DFT results

According to GGA-PBE, P(Se) (next to 3 Sb) in a sheet of InSbSe3 (x_P = 8.33%) (remark: doubtful: the moment doesn't fit the electron count, so bands are partly filled on this k-mesh) has a calculated width of the largest electronic gap close to EF of 0.677 eV and a calculated HOMO-LUMO energy gap ΔEHL of 0.000 eV.

According to HSEsol, Y2Sc3N5 (Immm, No. 71) has a calculated width of the largest electronic gap close to EF of 0.916 eV and a calculated HOMO-LUMO energy gap ΔEHL of 0.916 eV.

At the r²SCAN level, S(P) (next to 1 Al and 3 In) in ordered In0.5Al0.5P (P3m1, No. 156) (1 in every 18 substituted) shows a calculated width of the largest electronic gap close to EF of 1.671 eV and a calculated HOMO-LUMO energy gap ΔEHL of 0.000 eV. Experiment gives In0.5Al0.5P (zincblende random alloy, F-43m) a smallest direct gap of 2.6 eV (film, low-temperature optical absorption).

At the GGA-PBEsol level, a neutral Si-on-Hf antisite (site 1 of 2) in Hf2GeSiO8 (I-4) (24-atom cell) shows a calculated width of the largest electronic gap close to EF of 2.608 eV and a calculated HOMO-LUMO energy gap ΔEHL of 2.608 eV.

According to LAK, Ga substituting for Si in α-quartz SiO2 (P3221) (1 in 9) has a calculated width of the largest electronic gap close to EF of 5.822 eV and a calculated HOMO-LUMO energy gap ΔEHL of 0.000 eV. As measured, undoped SiO2 (quartz, P3121) has a band gap of 9.0 eV (approximate).

At the DFT-LDA level, Cl(Se) in ordered MoS1.5Se0.5 (P2_1/m, No. 11) (1 in every 4 substituted) shows a calculated width of the largest electronic gap close to EF of 0.454 eV and a calculated HOMO-LUMO energy gap ΔEHL of 0.000 eV. Experiment gives MoS1.5Se0.5 (alloy, P63/mmc) an optical gap of 1.79 eV (1 layer, photoluminescence).

According to PBE0@PBE, 2H-WTe2 has a calculated width of the largest electronic gap close to EF of 1.848 eV and a calculated HOMO-LUMO energy gap ΔEHL of 1.848 eV. In the lab, WTe2 (1T', 6-layer polytype) shows a band gap of 0.06 eV (quantum spin Hall monolayer on bilayer graphene/6H-SiC, scanning tunneling spectroscopy).

At the DFT-LDA level, Sn(Ga) (site 2 of 2) in InGa2N3 (P6_3mc, No. 186) (1 in every 12 substituted) shows a calculated width of the largest electronic gap close to EF of 0.249 eV and a calculated HOMO-LUMO energy gap ΔEHL of 0.000 eV.

According to GGA-PBE, V(Zn)^0 in ZnO (F-43m, No. 216) (32-atom simulation cell) (remark: doubtful: the moment doesn't fit the electron count, so bands are partly filled on this k-mesh) has a calculated width of the largest electronic gap close to EF of 0.892 eV and a calculated HOMO-LUMO energy gap ΔEHL of 0.000 eV. Experimentally, undoped ZnO (zinc blende, F-43m) has a band gap of 3.27 eV.

According to PBE0, Re(Mo) in 2H-MoS2 (P6_3/mmc, No. 194) (1 in every 8 substituted) has a calculated width of the largest electronic gap close to EF of 0.660 eV, a calculated HOMO-LUMO energy gap ΔEHL of 0.000 eV, a M_tot per cell of 1 Bohr magnetons and a maximum spin magnetic moment on a single atom of 0.345 Bohr magnetons.

According to HSE, a neutral Mg vacancy in a sheet of MgI2 (36-atom cell) has a calculated width of the largest electronic gap close to EF of 4.191 eV, a M_tot per cell of 2 Bohr magnetons and a maximum spin magnetic moment on a single atom of 0.145 Bohr magnetons.

According to r²SCAN, Ta(Sn) in ordered Sn0.5Si0.5O2 (P2_1, No. 4) (1 in every 4 substituted) has a calculated width of the largest electronic gap close to EF of 1.880 eV and a calculated HOMO-LUMO energy gap ΔEHL of 0.530 eV.

At the GGA-PBE level, Ge(Si)^0 in Mg2GeSiO6 (R3, No. 146) (40-atom simulation cell) shows a calculated width of the largest electronic gap close to EF of 4.342 eV and a calculated HOMO-LUMO energy gap ΔEHL of 4.342 eV.

At the GGA-PBE level, Pt(Fe) in mawbyite (H2PbFe2As2O10) (x_Pt = 25%) (remark: not the ground state) shows a calculated width of the largest electronic gap close to EF of 0.303 eV and a calculated HOMO-LUMO energy gap ΔEHL of 0.000 eV.

At the PBE0@PBE level, MgZn2S3 (R3m, No. 160) shows a calculated width of the largest electronic gap close to EF of 4.347 eV and a calculated HOMO-LUMO energy gap ΔEHL of 4.347 eV.

According to RPBE, a neutral Al-on-In antisite in AlIn3P4 (P-43m) (32-atom cell) has a calculated width of the largest electronic gap close to EF of 1.589 eV and a calculated HOMO-LUMO energy gap ΔEHL of 1.589 eV. In experiments on AlIn3P4 (alloy, P63mc), the band gap is 2.05 eV (nanostructure, 300 K, cathodoluminescence).

At the GGA-PBE level, GeSi5 (I-4m2, No. 119) shows a calculated width of the largest electronic gap close to EF of 0.660 eV and a calculated HOMO-LUMO energy gap ΔEHL of 0.660 eV.

According to HSE06+D3(BJ), O(i)^0 in LaGaSc2O6 (R3, No. 146) (40-atom simulation cell) has a calculated width of the largest electronic gap close to EF of 5.972 eV and a calculated HOMO-LUMO energy gap ΔEHL of 5.972 eV.

At the HSE03 level, Ga4TeSe2S (P3m1, No. 156) shows a calculated width of the largest electronic gap close to EF of 1.176 eV and a calculated HOMO-LUMO energy gap ΔEHL of 1.176 eV.

According to PBEsol0, Sb(P)^0 in In4PAs2Sb (Pmm2, No. 25) (32-atom simulation cell) (remark: doubtful: the step to a band edge, which was taken from another method's bands, may not hold here) has a calculated width of the largest electronic gap close to EF of 0.650 eV and a calculated HOMO-LUMO energy gap ΔEHL of 0.650 eV.

At the PBE+D3 level, C(N) (3-fold site) in MgSiN2 (P3m1, No. 156) (1 in every 18 substituted) (remark: doubtful: the moment doesn't fit the electron count, so bands are partly filled on this k-mesh) shows a calculated width of the largest electronic gap close to EF of 1.903 eV and a calculated HOMO-LUMO energy gap ΔEHL of 0.000 eV. Experiment gives undoped MgSiN2 (wurtzite-type superstructure, orthorhombic, Pna21) a band gap of 5.6 eV (powder, X-ray absorption and emission spectroscopy).

At the HSE06@PBE level, Mg3Ag2Te4 (P-43m, No. 215) shows a calculated width of the largest electronic gap close to EF of 1.755 eV and a calculated HOMO-LUMO energy gap ΔEHL of 1.755 eV.

At the PBEsol+D3 level, Sb(S) (site 2 of 3) in Mg2Zn4S3Te3 (P3m1, No. 156) (1 in every 9 substituted) (remark: doubtful: the moment doesn't fit the electron count, so bands are partly filled on this k-mesh) shows a calculated width of the largest electronic gap close to EF of 0.933 eV and a calculated HOMO-LUMO energy gap ΔEHL of 0.000 eV.

According to r2SCAN+rVV10, P substituting for S (site 4 of 5) in 15R-ZnS (R3m) (1 in 20) (remark: doubtful: the moment doesn't fit the electron count, so bands are partly filled on this k-mesh) has a calculated width of the largest electronic gap close to EF of 2.191 eV and a calculated HOMO-LUMO energy gap ΔEHL of 0.000 eV. Measurements on undoped ZnS (β, F-43m) find a band gap of 3.6 eV (0 K).

According to HSE06@PBE, ZnN4H8Br2 (C2/m, No. 12) has a calculated width of the largest electronic gap close to EF of 5.703 eV and a calculated HOMO-LUMO energy gap ΔEHL of 5.703 eV.

According to vdW-DF-C09, In(Zn) in ordered Mg0.5Zn0.5O (P4/mmm, No. 123) (x_In = 10%) has a calculated width of the largest electronic gap close to EF of 1.298 eV and a calculated HOMO-LUMO energy gap ΔEHL of 0.000 eV. Experimentally, Mg0.5Zn0.5O (alloy, P63mc) has a band gap of 4.5 eV (film).

According to HSE, Ga(Si) (site 1 of 3) in 6H-SiC (P6_3mc, No. 186) (x_Ga = 16.7%) has a calculated width of the largest electronic gap close to EF of 0.754 eV and a calculated HOMO-LUMO energy gap ΔEHL of 0.000 eV. Measurements on undoped SiC (6H, P63mc) find a band gap of 3.03 eV (300 K).

According to HSE06@PBE, a neutral O vacancy (site 1 of 4) in Sn3GeO8 (Pmmm) (24-atom cell) has a calculated width of the largest electronic gap close to EF of 1.966 eV and a calculated HOMO-LUMO energy gap ΔEHL of 1.966 eV.

According to DFT-LDA, V(Ge)^0 (site 1 of 5) in ordered Si0.5Ge2.5N4 (Pm, No. 6) (28-atom simulation cell) has a calculated width of the largest electronic gap close to EF of 1.829 eV and a calculated HOMO-LUMO energy gap ΔEHL of 0.000 eV.

According to GGA-PBEsol, F(O) in rutile-type ZrO2 (1 in every 16 substituted) has a calculated width of the largest electronic gap close to EF of 3.737 eV and a calculated HOMO-LUMO energy gap ΔEHL of 0.000 eV. In the lab, ZrO2 (phase not stated) shows a band gap of 5.8 eV (gate oxide).

According to GGA-PBE, V(Mg)^0 in normal spinel Mg2TiO4 (28-atom simulation cell) has a calculated width of the largest electronic gap close to EF of 4.038 eV and a calculated HOMO-LUMO energy gap ΔEHL of 0.000 eV.

According to HSE, InGaAlAs3 (P3m1) has a calculated width of the largest electronic gap close to EF of 0.746 eV and a calculated HOMO-LUMO energy gap ΔEHL of 0.746 eV.